Simulation summary

LaThRu6B4 in P6/mmm; MACE-MPA-0 (machine-learned potential); V/N: 13.9 Å³/atom
Cs<sub>2</sub>RbBiF<sub>6</sub> in Fm-3m; PET-OMAD-S (machine-learned potential); V/N: 23.4 Å³/atom; vs experiment: volume 22.96 Å³/atom (diffraction)
NiCu<sub>2</sub>Zn in P4/mmm, -3% uniaxial deformation along [001]; DFT (r2SCAN); V/N: 11.4 Å³/atom; vs experiment: unstrained NiCu2Zn (P4/mmm): volume 12.01 Å³/atom (diffraction)
Cu<sub>2</sub>TlSe<sub>2</sub> in I4/mmm; DFT-PBEsol; V/N: 20.0 Å³/atom
FeS in P4/nmm; PBE+D3(BJ); V/N: 15.4 Å³/atom; vs experiment: volume 16.98 Å³/atom (diffraction)
PtPdSi<sub>2</sub> in Pmn2<sub>1</sub>, -3% uniaxial deformation along [100]; DFT (LDA); V/N: 14.4 Å³/atom
LuInGa2O6 in P-3m1; DFT-PBE; V/N: 12.4 Å³/atom
W<sub>2</sub>C in Pbcn; DFT (r2SCAN); V/N: 12.5 Å³/atom